Calculated properties

[r²SCAN+D4] NaFeO2 (Pna21): lattice constant a = 5.687 Å, lattice constant b = 7.167 Å, c lattice constant = 5.445 Å; vs lab value: a = 5.672, b = 7.136, c = 5.377 Å (diffraction, on the paper's own axes)